1. WMo [P2$_{1}$/m], (001) face, 20.5 Å slab: PET-OMAD-S (machine-learned potential) surface energy 3.62 J/m²
2. CoNiSi$_{4}$ [R$\bar{3}$m], (11$\bar{2}$0) face, 7.6 Å slab: DFT (PBE) work function 4.95 eV
3. Bi$_{2}$O$_{2}$Se [I4/mmm], (100) face, 3.9 Å slab: r2SCAN meta-GGA ionization potential 5.13 eV [experimental value: Bi2O2Se (I4/mmm): ionisation energy = 5.1 eV (n-type, valence band level)]
4. NbW$_{2}$MoSe$_{8}$ [P$\bar{6}$m2], bromine replacing selenium (site 3 of 4), site fraction 1/24: PBE+D3(BJ) ΔE$_{sub}$ 0.86 eV
5. Ga$_{2}$PAs [P3m1], (11$\bar{2}$0) face, 7.8 Å slab: HSE06@PBE computed energy band gap 2.18 eV [experimental value: bulk Ga2PAs (alloy, F-43m): band gap = 2.0 eV (300 K)]
6. 2H-WSe$_{2}$, chlorine replacing selenium, site fraction 1/16: PBE+D3(BJ) (remark: doubtful: the cell may not be fully relaxed) c lattice constant 12.76 Å, mean distance between the dopant and its 3 nearest neighbours 2.497 Å, per-atom volume change ΔV/V$_{0}$ -1.153 %
7. wurtzite SiC, (10$\bar{1}$0) face, slab thickness 8.0 Å, H-passivated: r2SCAN meta-GGA conduction band minimum below the vacuum level 1.78 eV
8. LiPd$_{2}$Sb [Fm$\bar{3}$m]: DFT (PBE) lattice parameter along the a axis 6.369 Å, theoretical density 8.782 g/cc, average nearest-neighbor distance 2.758 Å, min. internuclear distance 2.758 Å
9. Ba3CaZr4O12 [P-42m]: DFT-LDA computed energy band gap 3.34 eV
10. Y$_{2}$AlGaO$_{6}$ [R3]: DFT (PBEsol) G$_{VRH}$ 86.38 GPa, Young's modulus (Voigt–Reuss–Hill average) 217.5 GPa, elastic stiffness coefficient c$_{11}$ 347.1 GPa, elastic stiffness coefficient c$_{12}$ 163.7 GPa, elastic stiffness coefficient c$_{13}$ 80.79 GPa, elastic stiffness coefficient c$_{33}$ 157.9 GPa
11. V2O5, (010) film, about 12 Å thick, with S for the outermost O: HSE06 hybrid DFT computed energy band gap 2.05 eV
12. AuCu$_{2}$Al [Pmmm]: MACE-MPA-0 (machine-learned potential) bulk modulus B$_{0}$ 124 GPa
13. Li2CdSnGe2 [R3m], (11-20) surface, 4.5 Å film: DFT (PBEsol) surface energy 0.56 J/m²
14. fluorite-type CoSi$_{2}$ [Fm$\bar{3}$m], (111) face, 12.3 Å slab: DFT (PBE) work function 4.91 eV [experimental value: CoSi2 (Fm-3m): work function = 4.55 eV (polycrystal)]
15. GaSc$_{3}$O$_{6}$ [R3]: RPBE (remark: doubtful: it includes the strain energy of another functional's geometry) formation energy from the elements -2.87 eV per atom
16. MoSeTe [P-3m1]: DFT-LDA conduction-band effective mass 0.52 m0